According to PBE+D3(BJ), an isolated sheet of vulcanite (copper(II) telluride) (1 layer) has a mean nearest-neighbor separation of 2.589 Å, a distance between the outermost atomic planes of 3.892 Å, an a-axis length of 3.173 Å and a length of lattice vector b of 3.966 Å.
At the PBE0@PBE level, the (10-11) surface plane of trigonal Li2SnN2 (P-3m1) (7.6 Å film) shows an E_vac − E_VBM of 4.88 eV.
According to HSE06@PBE, rhombohedral yttrium orthoaluminate (R-3c) has a calculated bandgap of 7.00 eV.
According to r2SCAN+D3(BJ), an isolated sheet of trigonal InGaSe2 (P3m1) (2 layers) has an E_vac − E_VBM of 5.97 eV.
At the PET-OMat-S (machine-learned potential) level, a neutral W antisite on the Mo site (site 3 of 3) in monoclinic W3Mo5N8 (Cm) (32-atom cell, from the pure elements) shows an E_form of 0.43 eV.
According to PBE+D3(BJ), an isolated sheet of rhombohedral ScSbSe2Te (R3m) (2 layers) (remark: doubtful) has a workfunction of 6.02 eV.
At the PBE+rVV10L level, the (10-10) surface plane of hexagonal titanium(II) sulfide (P6_3/mmc) (5.6 Å film) (remark: doubtful: it includes the strain energy of another functional's geometry) shows an E_surf of 1.16 J m-2.
According to DFT (r2SCAN), cubic In4P3Sb (P-43m) has an electron effective mass m* of 0.04 m_0.
According to MACE-MPA-0+D3(BJ) (machine-learned potential), tetragonal LaBiOSe2 (P4/nmm) has a volume of 24.0 Å³ per atom.
According to DFT (r2SCAN), the (0001) surface of beta-Si3N4 (P63/m) (7.3 Å film) has an E_vac − E_VBM of 6.00 eV.
At the DFT-PBEsol level, the (110) surface plane of tetragonal RuFe2Ni (P4/mmm) (8.4 Å film) (remark: doubtful: the cells may differ in a second way, such as a distortion that only some of them made, so their differences needn't come from the stated change) shows a N(E) within ~0.2 eV of E_F of 1.338 states/eV per atom, a DOS spin polarization near E_F of -8.82 % and a largest local magnetic moment (spin contribution) of 2.676 μ_B.
According to DFT-PBE, the (001) surface plane of cubic holmium mononitride (Fm-3m) (4.8 Å film) has a workfunction of 1.84 eV.
At the PBE+D3(BJ) level, the neutral Ge vacancy in monoclinic GeSn3 (P2/m) (32-atom cell, Sn-rich) (remark: doubtful: it includes the strain energy of another functional's geometry) shows an E_form of 0.31 eV.
According to vdW-DF2, a (111) film of Mo (about 8 Å thick, with Fe for the outermost Mo) has a N(E) within ~0.2 eV of E_F of 0.775 states/eV per atom, a DOS spin polarization near E_F of -12.41 % and a largest local magnetic moment (spin contribution) of 2.438 μ_B.
At the DFT-PBEsol level, an isolated sheet of InGa2Sb3Te9 (remark: doubtful) shows a workfunction of 4.67 eV.
At the LAK level, AlBP2 (P-4m2) shows a volume of 16.1 Å³ per atom.
According to DFT-PBEsol, MoFe3 (P63/mmc) has a volume of 11.2 Å³ per atom.
According to DFT (r2SCAN), rock-salt ZrN (Fm-3m) has a volume of 12.1 Å³ per atom. Experimentally, it has a volume of 11.99 Å³/atom (diffraction).
At the PBE+D3(BJ) level, hexagonal Al2SSe (P-6m2) shows an average ε_∞ of 6.349.
At the DFT-PBEsol level, rhombohedral CdZn4S5 (R3m) shows an elastic constant C13 of 46.78 GPa, an elastic constant C33 of 139.7 GPa and an elastic constant C44 of 24.30 GPa.
According to DFT (LDA), an isolated sheet of rhombohedral CeZrO2S2 (R3m) (1 layer) has an energy of cleavage of 0.17 J m-2.
At the r2SCAN+D3(BJ) level, a neutral Se vacancy (site 2 of 4) in HfZrSn4S8Se4 (P1) (36-atom cell) (remark: doubtful: the moment doesn't fit the electron count, so bands are partly filled on this k-mesh) shows a calculated widest band gap in the vicinity of the Fermi level of 0.346 eV and a calculated ε(lowest unoccupied) − ε(highest occupied) of 0.000 eV.
According to DFT (r2SCAN), orthorhombic ScBN2 (Pmc2_1) has a calculated bandgap of 1.79 eV.
At the PBE0@PBE level, an isolated sheet of monoclinic W2S3Se (P2/m) (2 layers) shows a calculated bandgap of 2.49 eV.